DFT results

Formula; Space group; Method; Result; experimental value
Sc₄Sn₂C; I4/mmm; r2SCAN meta-GGA; volume per atom 21.2 Å³/atom; -
Ba₂MgAu₆Al; R3̄m; r2SCAN meta-GGA; "volume-normalized absorption cross section of a small nanosphere in water (400–700 nm) 25 μm²/μm³; volume-normalized absorption cross section of a small nanosphere in water (700–1350 nm) 5.5 μm²/μm³"; -
CrB; Cmcm; r2SCAN meta-GGA; "optical dielectric constant (real part, 633 nm) -3.6; imaginary relative permittivity (2nk) at 633 nm 18"; -
Rb₃Ac(BO₃)₂; P3̄m1; r2SCAN meta-GGA; E_f -2.61 eV/atom; -
SnSi₂S₆; C2/c; r2SCAN meta-GGA; "principal EFG component Vzz at the Sn site -4.38 ×10²¹ V/m²; EFG asymmetry (Sn) 0.23; principal EFG component Vzz at the Si site 1.24 ×10²¹ V/m²; EFG asymmetry (Si) 0.97"; -
Sc₂HfPd₃Ge₃; Amm2; r2SCAN meta-GGA; "average volume of scandium atoms by Bader partitioning 11.0 Å³; average volume of hafnium atoms by Bader partitioning 14.4 Å³; average volume of palladium atoms by Bader partitioning 19.7 Å³; average volume of germanium atoms by Bader partitioning 19.2 Å³"; -
La₄Bi₂O₉; P1; r2SCAN meta-GGA; "effective hole mass 6° away from the [11̄0] direction 1.8 m0; effective hole mass 5° away from the [110] direction 5.2 m0"; -
Ta₅W₄Zn; P4/mmm; r2SCAN meta-GGA; "spectral width of the indefinite-permittivity range 0.00 eV; average interband ε₂ between 800 and 2500 nm 45"; -
Ti4SnO10; P-1; r²SCAN shifted to the HSE06 gap; "photon energy at which the direct absorption coefficient reaches 1 μm⁻¹ 3.99 eV; calculated blueshift of the absorption onset from the bandgap 0.53 eV; photon energy at which the direct absorption coefficient reaches 10 μm⁻¹ 4.42 eV; direct contribution to the absorption coefficient at 589 nm 0.00 per μm; ideal solar cell efficiency η (thickness L = 0.5 μm, direct absorption) 0.2 %"; -
C₂₂H₂₄N₂O₈; P1̄; r²SCAN+rVV10; bulk modulus 16 GPa; -
AcH₂; Fm3̄m; r2SCAN meta-GGA; average interband ε₂ between 800 and 2500 nm 0.00; -
Ba₂Ag₃ZnSn₄; P4̄m2; r2SCAN meta-GGA; "imaginary part of the interband dielectric function at 0.5 eV 50; imaginary part of the interband dielectric function at 0.75 eV 29; imaginary part of the interband dielectric function at 1 eV 20; imaginary part of the interband dielectric function at 1.25 eV 15; imaginary part of the interband dielectric function at 1.5 eV 11; imaginary part of the interband dielectric function at 2 eV 9.5"; -
SbI₅Cl₆; P1̄; r²SCAN+rVV10; "principal EFG component Vzz at the Sb site 9.43 ×10²¹ V/m²; EFG asymmetry (Sb) 0.53; size of the Sb NMR quadrupolar coupling CQ 124 MHz; highest-frequency Sb NQR line 35.4 MHz"; -
BaSr₂ZnO₄; Cmcm; r2SCAN meta-GGA; bulk modulus 90 GPa; -
Li₂CrPaSe₄; P2/m; HSE06 hybrid DFT; calculated bandgap energy 0.90 eV; -
RhPd₆Cu; P4/mmm; r2SCAN meta-GGA; "principal EFG component Vzz at the Rh site -1.47 ×10²¹ V/m²; EFG asymmetry (Rh) 0.00; principal EFG component Vzz at the Cu site 0.85 ×10²¹ V/m²; EFG asymmetry (Cu) 0.00; size of the Cu NMR quadrupolar coupling CQ 4.54 MHz; highest-frequency Cu NQR line 2.27 MHz"; -
MgGa₂; Pbam; r2SCAN meta-GGA; volume per atom 18.5 Å³/atom; MgGa2 (P63/mmc): volume 19.01 Å³/atom (diffraction)
CaAg3Al2; P6/mmm; r2SCAN meta-GGA; E_f -0.24 eV/atom; -
Mg₈IrIn₂; Immm; r2SCAN meta-GGA; "spectral width of the indefinite-permittivity range 0.00 eV; average interband ε₂ between 800 and 2500 nm 33"; -
type-II clathrate Si; Fd-3m; r2SCAN meta-GGA; "K/μ 1.65; speed of sound (longitudinal) 8.63 km/s; shear sound velocity 4.99 km/s; vm 5.54 km/s; TD 578 K; minimum lattice thermal conductivity 1.3 W/mK"; "Si (cubic, Fd-3m): longitudinal speed of sound 9 km/s, transverse speed of sound 5.3 km/s; Si (phase not stated): Debye temperature 647 K (elastic-limit (low-temperature) value, semiconducting phase)"
Pd₃RhTe₆; R3; r2SCAN meta-GGA; "minimum Rh–Te interatomic distance 2.65 Å; minimum Pd–Te interatomic distance 2.71 Å"; -
BaPdAgGe2; I-4m2; r2SCAN meta-GGA; "second-order elastic constant C11 125 GPa; second-order elastic constant C12 38.2 GPa; second-order elastic constant C13 59.6 GPa; second-order elastic constant C33 95.2 GPa; second-order elastic constant C44 37.8 GPa; second-order elastic constant C66 25.7 GPa"; -
CsBiHg₂S₄; I222; r²SCAN+rVV10 shifted to the HSE06 gap; "refractive index along the a axis at 589 nm 3.18; index of refraction for b-polarized light (589 nm) 2.92; refractive index nc at 589 nm 2.59"; -
Co₄GaSe₈; F4̄3m; r2SCAN meta-GGA; bulk modulus 71 GPa; -